At the r2SCAN level, Pt$_{2}$RuSc$_{3}$ [P4/mmm] shows a unit-cell edge length a of 3.305 angstrom, a lattice constant c of 9.411 angstrom, a calculated density of 10.12 g cm⁻³, a mean nearest-neighbour distance of 2.795 angstrom and a Sc–neighbour distance averaged over the 8 closest atoms of 2.815 angstrom.

At the r2SCAN level, Sr$_{4}$Sb$_{2}$O [I4mm] (biaxially strained by -1.2% in the (001) plane) shows a unit-cell edge length a of 4.915 angstrom, a lattice constant c of 17.55 angstrom, a calculated density of 4.779 g cm⁻³, a mean nearest-neighbour distance of 2.871 angstrom, a shortest bond length from Sr to its first coordination sphere of 2.466 angstrom and a first-shell Sr bond distance (max.) of 3.952 angstrom.

At the r2SCAN level, Ta2RuCu [Cmmm] shows a unit-cell edge length a of 5.572 angstrom, a b-axis lattice constant of 7.331 angstrom, a lattice constant c of 2.997 angstrom, a calculated density of 14.29 g cm⁻³ and a mean nearest-neighbour distance of 2.747 angstrom.

At the r2SCAN level, CsCdBiBr6 [P312] shows a unit-cell edge length a of 7.314 angstrom, a lattice constant c of 8.151 angstrom, a calculated density of 4.105 g cm⁻³ and a mean nearest-neighbour distance of 2.897 angstrom.

According to r2SCAN, GaNb$_{2}$C MAX phase has a unit-cell edge length a of 3.138 angstrom, a lattice constant c of 13.55 angstrom, a calculated density of 7.690 g cm⁻³ and a mean nearest-neighbour distance of 2.345 angstrom. Measurements on it find a = 3.131 Å (Cr2AlC type) and a density of 7.73 g/cm³.

According to r2SCAN, marcasite-type FeSe2 [Pnnm] (+2% biaxial strain in the (010) plane) has a unit-cell edge length a of 4.878 angstrom, a b-axis lattice constant of 5.730 angstrom, a lattice constant c of 3.654 angstrom, a calculated density of 6.951 g cm⁻³, a mean nearest-neighbour distance of 2.367 angstrom and a shortest bond length from Se to its first coordination sphere of 2.367 angstrom. In experiments on FeSe2 (oP6, Pnnm), a = 4.8 Å (on the paper's own axes). In experiments on unstrained FeSe2 (ferroselite, Pnnm), the density is 7.134 g/cm³ (298 K, X-ray cell volume).

According to r2SCAN, Ru$_{2}$GeSn [P4/mmm] has a unit-cell edge length a of 3.097 angstrom, a lattice constant c of 6.290 angstrom, a calculated density of 10.83 g cm⁻³ and a mean nearest-neighbour distance of 2.665 angstrom.

At the r2SCAN+D3(BJ) level, HgGaSSe [R3m] shows a unit-cell edge length a of 3.728 angstrom, a lattice constant c of 47.37 angstrom, a calculated density of 6.663 g cm⁻³ and a mean nearest-neighbour distance of 2.487 angstrom.

According to HSE06, Mg$_{2}$As$_{2}$O$_{7}$ [C2/m] (at 15 GPa) has a unit-cell edge length a of 6.265 angstrom, a b-axis lattice constant of 8.179 angstrom, a lattice constant c of 4.659 angstrom, a calculated density of 4.410 g cm⁻³, a mean nearest-neighbour distance of 1.712 angstrom and a ⟨d⟩ from the Mg site to its 6 NNs of 2.029 angstrom. As measured, Mg2As2O7 (C2/m) has a = 6.567, b = 8.524, c = 4.739 Å (X-ray diffraction, on the paper's own axes). As measured, Mg2As2O7 (thortveitite type, C2/m) at ambient pressure has a density of 3.982 g/cm³ (directly measured density).

According to HSE06, Cd$_{3}$S$_{2}$Se [Immm] has a unit-cell edge length a of 3.908 angstrom, a b-axis lattice constant of 5.539 angstrom, a lattice constant c of 11.74 angstrom, a calculated density of 6.278 g cm⁻³, a mean nearest-neighbour distance of 2.724 angstrom and a shortest bond length from Cd to its first coordination sphere of 2.703 angstrom.

According to r2SCAN, SnPd$_{5}$ [C2/m] (biaxially strained by -1.5% in the (010) plane) has a unit-cell edge length a of 8.557 angstrom, a b-axis lattice constant of 4.125 angstrom, a lattice constant c of 5.489 angstrom, a calculated density of 11.65 g cm⁻³, a mean nearest-neighbour distance of 2.728 angstrom and a shortest bond length from Pd to its first coordination sphere of 2.726 angstrom.

At the r2SCAN level, zinc-blende BeO shows a unit-cell edge length a of 3.801 angstrom, a calculated density of 3.024 g cm⁻³, a mean nearest-neighbour distance of 1.646 angstrom, a shortest bond length from Be to its first coordination sphere of 1.646 angstrom and a first-shell Be bond distance (max.) of 1.646 angstrom. In the lab, BeO (P63mc) shows a density of 3000 kg/m³ (300 K).

At the r2SCAN level, ZnMg$_{3}$O$_{4}$ [Pmm2] shows a unit-cell edge length a of 3.479 angstrom, a b-axis lattice constant of 4.220 angstrom, a lattice constant c of 6.019 angstrom, a calculated density of 3.801 g cm⁻³, a mean nearest-neighbour distance of 2.002 angstrom and a shortest bond length from Mg to its first coordination sphere of 1.993 angstrom.

According to r2SCAN+D3(BJ), WSSe [P$\bar{3}$m1] (biaxially strained by -0.8% in the (0001) plane) has a unit-cell edge length a of 3.207 angstrom, a lattice constant c of 12.78 angstrom, a calculated density of 8.601 g cm⁻³, a mean nearest-neighbour distance of 2.444 angstrom, a shortest bond length from W to its first coordination sphere of 2.406 angstrom and a first-shell W bond distance (max.) of 2.520 angstrom.

At the r2SCAN level, Sc6As2PS3 [C2/m] shows a unit-cell edge length a of 6.522 angstrom, a b-axis lattice constant of 11.30 angstrom, a lattice constant c of 6.518 angstrom, a calculated density of 4.011 g cm⁻³, a mean nearest-neighbour distance of 2.630 angstrom and an angle between the a and c axes of the conventional cell of 109.5 degrees.

According to r2SCAN+rVV10, Sn$_{6}$SiO$_{8}$ [F$\bar{4}$3m] has a unit-cell edge length a of 10.28 angstrom, a calculated density of 5.305 g cm⁻³, a mean nearest-neighbour distance of 1.936 angstrom and an average distance from O to the nearest atom of 1.864 angstrom.